First-principles data

With r²SCAN, we obtain for Nb2Ta2CN2 in Imm2 a mean atomic volume of 12.1 Å3/atom.
Calculations on O8P2SrZr in P-3, No. 147 with r²SCAN yield a calculated direct band gap of 4.405 eV.
With GGA-PBEsol, we obtain for ordered BaIn0.5Ga1.5 in Cm, No. 8 a density of states within about 0.2 eV of the Fermi energy of 0.176 states/eV per atom, a modulus of rigidity (Hill average) of 28.73 GPa, a Young's modulus (Voigt–Reuss–Hill average) of 68.83 GPa, a free-carrier plasma energy averaged over all directions of 2.595 eV, a ρ_0λ averaged over transport directions of 45.16 10⁻¹⁶ Ω m² and a Hill-averaged Poisson ratio of 0.198.
With HSE, we obtain for MnCo2Al in Fm-3m (remark: doubtful) a min. optical phonon freq. at Γ (imag. as negative) of 181.6 cm-1.
With r²SCAN+rVV10, we obtain for Ca2Ge3 in C2/m, No. 12 a mean atomic volume of 24.1 Å3/atom.
Calculations on Ba3As2 in P-3m1 with HSE yield a mean atomic volume of 38.0 Å3/atom.
With r²SCAN+D4, we obtain for Bi2Cu2O2SSe in P4mm, No. 99 (-1.2% uniaxial strain along [001]) a mean atomic volume of 16.4 Å3/atom.
Calculations on STe2Zn3 in Cc, No. 9 with Stillinger-Weber (force field) yield a mean atomic volume of 25.4 Å3/atom.
Calculations on ordered PbBe2S1.5Se1.5 in P3m1, No. 156 (on the lattice of Hg2Be4S3Se3) with GGA-PBEsol yield a min. optical phonon freq. at Γ (imag. as negative) of -64.38 cm-1.
With MS0, we obtain for Ga3In3SSe5 in Cm, No. 8 (remark: doubtful: it includes the strain energy of another functional's geometry) a formation energy per atom of -0.54 eV/atom.
With GGA-PBEsol, we obtain for F2Sr2Te in I4/mmm, No. 139 a hole effective mass (harmonic mean over directions) of 0.610 mₑ, a modulus of rigidity (Hill average) of 26.38 GPa, a Young's modulus (Voigt–Reuss–Hill average) of 67.44 GPa, an elastic stiffness coefficient c11 of 104.9 GPa and an elastic stiffness coefficient c12 of 20.04 GPa.
Experimentally, BeO (wurtzite, P63mc) has a bulk modulus of 224.4 GPa (298 K, adiabatic, Hill average from single-crystal constants, ultrasonic pulse). With GGA-PBEsol, we obtain for BeO in P42/mnm an incompressibility of 204 GPa.
Experiment gives CuI (F-43m) a volume of 29.08 Å³/atom (diffraction). With DFT-LDA, we obtain for gamma-CuI in F-43m a mean atomic volume of 25.3 Å3/atom.
Calculations on CaCuIrLa in Amm2, No. 38 with r²SCAN+SOC yield a calculated band gap E_g of 0.00 eV.
With r²SCAN, we obtain for CdHg3Se6Zn2 in P1, No. 1 (remark: doubtful: the gap is so narrow that the bands may be inverted) a hole effective mass (harmonic mean over directions) of 0.082 mₑ.
With r²SCAN, we obtain for BaBrPtSr in P2_1/m, No. 11 (on the lattice of BaSrPtI) (remark: without LO-TO splitting) a highest optical phonon frequency at Γ of 128 cm-1.